First-principles data

According to PBE+D3(BJ), WPF in P-6m2, No. 187 (at 3 gigapascals) has a density of states within about 0.2 eV of the Fermi level of 0.863 states/eV per atom.
According to DFT-PBEsol, Mn6GaSn in P-6m2 has a volume of 12.4 Å³/atom.
According to GFN1-xTB (tight binding), willemite-II silicon nitride in I-43d, No. 220 (+1.6% [001] uniaxial strain) has a volume of 10.5 Å³/atom. Experiment gives unstrained Si3N4 (P63/m) a volume of 10.42 Å³/atom (diffraction).
According to DFT (r2SCAN), SrFeSnBi in I4/mmm, No. 139 (lattice fixed to that of SrFePbBi) has a computed band gap of 0.00 eV.
According to DFT-PBE, cotunnite (lead chloride) in Pnma, No. 62 ((010) in-plane biaxial strain of +0.75%) has a volume of 28.5 Å³/atom. When unstrained PbCl2 (Pnma) is measured, the volume is 25.91 Å³/atom (diffraction).
At the MACE-MPA-0 (machine-learned potential) level, V6GaGe in Pm-3, No. 200 ((001) in-plane biaxial strain of -1%) shows a volume of 13.2 Å³/atom.
At the DFT-PBEsol level, a 2D sheet of tungsten diselenide shows an electron affinity of 3.47 eV.
According to DFT (r2SCAN), potassium tetrafluoroargentate(II) in C2/m, No. 12 (remark: doubtful: it includes the strain energy of another functional's geometry) has a formation energy of -2.23 eV/atom.